Simulation summary

Crystal, Space group, Case, Theory, Computed band-gap energy [eV], experiment
MgO, P42/mnm, -, GGA-PBEsol, 3.36, "MgO (rock salt, Fm-3m): band gap 7.83 eV"
niobium tungsten telluride (NbWTe4), -, "two-dimensional crystal, uniaxial Δa/a0 = +2%, with a the shortest lattice vector", GGA-PBEsol, 0.00, -
HfZr3O8, Amm2, -, GGA-PBE, 4.15, -
Hf3S2Se2Te2, -, "two-dimensional crystal, ε_biax = -1% in plane", GGA-PBEsol, 0.00, -
monoclinic hafnium zirconium palladium phosphide (HfZrPdP), No. 11, -, GGA-PBE, 0.00, -
trigonal B3NP2, No. 156, -, HSE06@PBE, 1.29, -
tetragonal Pb2OTe, No. 115, -, r2SCANh, 0.00, -
tetragonal ordered Hf0.75Zr0.25N, No. 139, -, GGA-PBEsol, 0.00, -